Computed values

compound & space group & case & functional & remark & result & lab value \\
\hline
monoclinic CoMo$_3$ & C2/m & - & PBEsol+DMFT & - & theoretical band gap 0.00 eV & - \\
rock-salt ScS & Fm-3m & +2.4% uniaxial strain along [110] & PET-OMat-S (machine-learned potential) & - & energy relative to the unstrained cell 2.430 meV/atom; uniaxial stress, positive in tension 1.898 GPa & - \\
trigonal Au$_2$SnSTe$_2$ & P3m1 & keeping the In$_2$SnSTe$_2$ lattice & PET-MAD-S 1.6 (machine-learned potential) & doubtful: a control may not isolate what it is meant to, or may not be quite as described & lowest optical phonon at the zone centre (negative if imaginary) -54.39 cm⁻¹ & - \\
trigonal Ti$_4$S$_5$Te$_3$ & P3m1 & -1.2% [11$\bar{2}$0] uniaxial strain & rVV10 & - & volume 22.8 Å³ per atom & - \\
rhombohedral MgTe & R3m & at a pressure of 1 GPa & DFT-PBEsol & - & lowest optical phonon at the zone centre (negative if imaginary) 30.92 cm⁻¹; mean lattice thermal conductivity at 300 K 5.904 W/(m K); lattice thermal conductivity across the c axis at 300 K 5.941 W/(m K); lattice thermal conductivity along the c axis at 300 K 5.830 W/(m K); mean lattice thermal conductivity at 300 K with a single isotope of each element 6.054 W/(m K) & - \\
MgSiO3 post-perovskite & Cmcm & -1% uniaxial strain along [010] & rigid-ion Morse (force field) & - & volume 8.6 Å³ per atom & unstrained MgSiO3 (Pbca): volume 10.40 Å³/atom (diffraction) \\
NaLiAu2Pb2Te4 & P2 & - & PET-OMat-S (machine-learned potential) & without LO-TO splitting & top optical phonon 191 cm⁻¹ & - \\
hexagonal Ti$_6$PdSb$_2$ & P$\bar{6}$2m & - & DFT-PBEsol & - & energy of formation -0.48 eV per atom & - \\
tetragonal Al$_3$P$_2$As & I$\bar{4}$m2 & biaxial ε$_∥$ = +2%, (001) plane & r2SCAN+D4 & - & energy relative to the unstrained cell 6.694 meV/atom; mean in-plane stress, positive in tension 2.538 GPa & - \\
ZnInAlSeS3 & P1 & - & DFT-PBEsol & doubtful & hole mass (harmonic mean over directions) 0.482 m_e & - \\
monoclinic TiO$_2$ & C2/m & - & OFR2 & - & theoretical smallest direct gap 2.784 eV & TiO2 (anatase, I41/amd): smallest direct gap 3.5 eV \\
LiCdAlS3 & Cm & - & DFT-PBEsol & - & lowest optical phonon at the zone centre (negative if imaginary) 69.42 cm⁻¹; mean electronic relative permittivity 4.969; long-wavelength refractive index (mean over directions) 2.229 & - \\
Ba6Se3Te2S & C2/m & - & revPBE0 & - & theoretical band gap 3.36 eV & - \\
rhombohedral In$_2$Ga$_5$As$_7$ & R3m & - & PET-OMAD-S (machine-learned potential) & without LO-TO splitting & top optical phonon 261 cm⁻¹ & - \\
tetragonal BaCaLa$_2$Cu & P4/mmm & - & PET-OMAD-S (machine-learned potential) & - & shear modulus (Hill average) 17.46 GPa; Young's modulus (Hill average) 41.87 GPa; elastic constant C11 64.64 GPa; elastic constant C12 8.07 GPa; elastic constant C13 6.12 GPa; elastic constant C33 42.95 GPa & - \\
tetragonal La$_4$Ti$_2$MgZnN$_2$ & I4/mmm & - & DFT-PBEsol & - & volume 21.9 Å³ per atom & - \\
orthorhombic GaAl$_3$PAs$_3$ & Amm2 & - & DFT-PBEsol & - & volume 22.2 Å³ per atom & - \\
tetragonal CdIrZn$_2$ & I$\bar{4}$m2 & - & DFT (LDA) & - & volume 14.3 Å³ per atom & - \\
orthorhombic Co$_2$RhNi$_3$Sc$_6$ & Immm & - & DFT-HSE06 & - & energy of formation -0.50 eV per atom & - \\
β-Ga$_2$O$_3$ & C2/m & at a pressure of 15 GPa & DFT-r2SCAN & - & lattice constant a 11.82 Å; lattice constant b 2.987 Å; lattice constant c 5.741 Å; density 6.333 g/cm³; mean distance to the nearest neighbour 1.832 Å; shortest distance from Ga to its first shell of neighbours 1.811 Å & Ga2O3 (C2/m): a = 4.982, c = 13.433 Å (298 K, on the paper's own axes); Ga2O3 (beta, C2/m) at ambient pressure: density 5.88 g/cm³ \\
orthorhombic CdPb$_3$Te$_4$ & Pmm2 & - & v2-sregTM & - & theoretical band gap 0.32 eV & - \\
tetragonal LiLa$_2$AuO$_2$S$_2$ & P$\bar{4}$m2 & - & HISS+SOC & - & theoretical smallest direct gap 2.750 eV & - \\
monoclinic Na$_2$YBiTe$_3$Se & Pm & +2% (010) biaxial strain, out-of-plane dimension fixed & DFT-PBEsol & - & lowest optical phonon at the zone centre (negative if imaginary) 42.03 cm⁻¹; mean electronic relative permittivity 9.354; long-wavelength refractive index (mean over directions) 3.058 & - \\
orthorhombic Si$_6$C$_3$Sn$_2$Ge & Fmm2 & - & DFT-HSE06 & - & theoretical band gap 0.35 eV & - \\
orthorhombic AlHI & Immm & - & RPA@r2SCAN & doubtful: it includes the strain energy of another functional's geometry & energy of formation -0.07 eV per atom & - \\
A15 V$_3$Si & - & -2% [110] uniaxial strain & DFT-r2SCAN & - & volume 12.7 Å³ per atom & unstrained V3Si (Pm-3n): volume 13.24 Å³/atom (diffraction) \\
Pt3Cd & Pm-3m & +0.8% biaxial strain in the (001) plane & GAM & - & volume 16.9 Å³ per atom & - \\
cubic CaAg$_2$In & Fm$\bar{3}$m & at a pressure of 6 GPa & DFT-PBEsol & - & lowest optical phonon at the zone centre (negative if imaginary) 88.46 cm⁻¹ & - \\
8H-SiC & P63mc & at 2.5 GPa & DD-RSH-CAM & - & theoretical band gap 2.89 eV & SiC (8H, P63mc) at ambient pressure: band gap 2.86 eV (indirect, exciton gap) \\
NbPtSi & P4/nmm & - & DFT-PBEsol & - & volume 15.3 Å³ per atom & NbPtSi (Pnma): volume 15.00 Å³/atom (diffraction) \\
AuZrPO5 & C2/c & - & HLE16 & - & mean electron mass 1.57 electron masses & - \\
Ra2AuInO4 & P4/mmm & +0.75% biaxial strain in the (110) plane & DFT-HSE06 & - & strain normal to the (110) plane -0.496 % & - \\